First-principles data

## La2LiCuSi2 (P-6m2, hexagonal)
HSE results
calculated E_gap: 0.00 eV

## NiAs-type IrSn (P6_3/mmc, hexagonal), at p = 6 GPa
GAM results
density of states within about 0.2 eV of the Fermi energy: 0.380 states/eV per atom
⟨vF⟩: 7.991 10⁵ m/s

## Ta3Pb (P4/mmm, tetragonal)
HSE results
volume per atom: 19.1 Å³/atom

## InS (R3m, rhombohedral), -2.4% (0001) biaxial strain
rev-vdW-DF2 results
volume per atom: 25.8 Å³/atom
measured: unstrained InS (Pnnm): volume = 23.29 Å³/atom (diffraction)

## Ba3MgCd2O6 (C2)
GGA-PBEsol results
remark: doubtful
hole effective mass mh* harmonically averaged over directions: 4.892 m_e

## LaCuMnGe2 (I-4m2)
HSE results
remark: doubtful
minimum optical phonon frequency ω_min at the Γ point (imaginary modes negative): 81.58 1/cm

## ordered BaAl0.5Ga1.5O4 (P1, triclinic)
GGA-PBEsol results
static dielectric constant κ: 11.8

## CaSn3PbS5 (Imm2, orthorhombic)
PET-MAD-S 1.6 (machine-learned potential) results
formation enthalpy: -0.88 eV/atom

## C54 TiSi2, +1% (010) biaxial strain
HSE results
density of states within about 0.2 eV of the Fermi energy: 0.290 states/eV per atom

## Ta2CoAl3 (R-3m, rhombohedral), +0.5% uniaxial deformation along [11-20]
r²SCAN+rVV10 results
density of states within about 0.2 eV of the Fermi energy: 0.743 states/eV per atom
elastic strain energy: 0.335 meV per atom
tension-positive uniaxial stress: 1.469 GPa

## BiTeS (C2/m, monoclinic), +2.4% uniaxial deformation along [010]
GGA-PBEsol results
minimum optical phonon frequency ω_min at the Γ point (imaginary modes negative): 28.37 1/cm

## Sc3Ir2Cu (Cmmm)
GGA-PBEsol results
bulk modulus K: 149 GPa

## TiTaWAl (Imm2, orthorhombic)
SevenNet-0 (machine-learned potential) results
maximum phonon frequency at Γ (simulation cell): 258.9 1/cm

## ordered Mg0.5Cd0.5Te (I-42d, tetragonal)
GGA-PBEsol results
volume per atom: 33.8 Å³/atom

## ordered Cu2Al0.5Ga0.5S3 (Cm, monoclinic)
PET-OMAD-S (machine-learned potential) results
minimum optical phonon frequency ω_min at the Γ point (imaginary modes negative): 62.30 1/cm

## Ta4WRu3 (I4/mmm)
HSEsol results
calculated E_gap: 0.00 eV